HfAgNiAl (space group P6<sub>3</sub>mc) (keeping the HfPdNiAl lattice) was studied in r²SCAN, where its electrical resistivity at 300 K equals 36 μΩ cm.
Within LDA, A15 V3Pd (space group Pm-3n) is found to have a ΔH<sub>f</sub> of -0.2 eV per atom.
Sc<sub>3</sub>As<sub>2</sub>S (space group P-3m1) was studied in HSE06, where its ΔH<sub>f</sub> equals -1.8 eV per atom.
Within SevenNet-l3i5 (machine-learned potential), Ta<sub>3</sub>Nb<sub>5</sub>Mo<sub>4</sub> (space group I4/mmm) is found to have a G<sub>VRH</sub> of 23.59 GPa, a Young's modulus E in the Hill approximation of 68.12 GPa, an ω<sub>max</sub>(Γ) of the simulation cell of 206.2 cm⁻¹, a mixing enthalpy with respect to P4/mmm Ta<sub>2</sub>Mo and P4/mmm Nb<sub>2</sub>Mo of -0.564 meV per atom, a Poisson's ratio ν<sub>H</sub> in the Hill approximation of 0.444 and a longitudinal wave velocity of the polycrystalline aggregate of 4.603 km s⁻¹.
Within PBEsol, In2GaAlSb2P2 (space group P1) (remark: doubtful) is found to have an orientationally averaged electronic relative permittivity ε<sub>r</sub>,∞ of 13.53 and an isotropically averaged refractive index n(λ → ∞) of 3.678.
Within r²SCAN, BaMgSi (space group Pnma) (remark: without LO-TO splitting) is found to have a highest Γ-point phonon frequency of 266 cm⁻¹.
Within PBEsol, ZrPdGe (space group F-43m) (on the lattice of TiPdGe) is found to have a computed band gap E<sub>g</sub> of 0.8 eV.
BaCa<sub>3</sub>Si<sub>8</sub> (space group R32) was studied in HSE06, where its computed band gap E<sub>g</sub> equals 0.0 eV.
Within PBEsol, MgHgTeSe (space group Cm) (remark: without LO-TO splitting) is found to have a highest Γ-point phonon frequency of 275 cm⁻¹.
MgTiCuIn (space group P4mm) was studied in HSE06, where its average volume per atom equals 18 Å^3/atom.
Within PET-OMat-S+D3(BJ) (machine-learned potential), orthorhombic perovskite YInO<sub>3</sub> ((010) in-plane biaxial strain of +0.8%) is found to have an average volume per atom of 13 Å^3/atom. Experiment gives unstrained YInO3 (P63cm) a volume of 13.86 Å³/atom (diffraction).
Nb<sub>3</sub>PtN (space group Pmmm) was studied in PBEsol, where its N(E) within ~0.2 eV of E<sub>F</sub> equals 0.763 states/eV per atom, its G<sub>VRH</sub> equals 80.49 GPa, its Young's modulus E in the Hill approximation equals 215.4 GPa, its Poisson's ratio ν<sub>H</sub> in the Hill approximation equals 0.338, its longitudinal wave velocity of the polycrystalline aggregate equals 5.425 km s⁻¹ and its transverse elastic wave velocity in the polycrystal equals 2.684 km s⁻¹.